First-principles data

FePdPt2 (P4/mmm), +1.5% uniaxial strain along [110] by PBEsol+DMFT => computed bandgap energy 0.00 eV
cadmium sulfide (P4_2/mnm) by WC => computed bandgap energy 1.13 eV; vs experiment: CdS (phase not stated): band gap = 2.5 eV (macroscopic crystal)
GaY4N5 (Imm2) by HSE06 => computed bandgap energy 2.52 eV
HfZrTiN3 (P3m1) by LDA => computed bandgap energy 0.00 eV
Mg2SnGeO6 (R3) by BLYP => computed bandgap energy 2.37 eV
Hf2ZrTiO8 (Cmmm) by PBEsol => computed bandgap energy 2.58 eV
Heusler MnPd2Ge by r2SCAN+rVV10 => computed bandgap energy 0.00 eV
BaAuAs (P63/mmc) by HSE06 => computed bandgap energy 0.00 eV
Y3LuO (Pm-3m) by HSE06 => computed bandgap energy 0.00 eV
Ga3Al2P3Sb2 (Imm2), -3% biaxial strain in the (001) plane, other dimensions held by r2SCAN => computed bandgap energy 0.35 eV
CsRbSnBrCl3I2 (C2) by DSH => computed bandgap energy 4.05 eV
B2NP (P3m1), +1.5% biaxial strain in the (11-20) plane by LC-ωPBE => computed bandgap energy 5.86 eV
yttrium indium oxide (R3c) by PBEsol => computed bandgap energy 2.66 eV; vs experiment: YInO3 (P63cm): band gap = 3.8 eV (powder, diffuse reflectance edge)
SrCaRh4Sn4 (Cmmm), +3% uniaxial strain along [001], other dimensions held by HSE12s => computed bandgap energy 0.00 eV
TiPt2Se4Te2 (P-3m1), +1% uniaxial strain along [11-20] by HSE06+D3(BJ) => computed bandgap energy 0.00 eV
Sc7GaN8 (P4/mmm) by HSE06 => computed bandgap energy 1.02 eV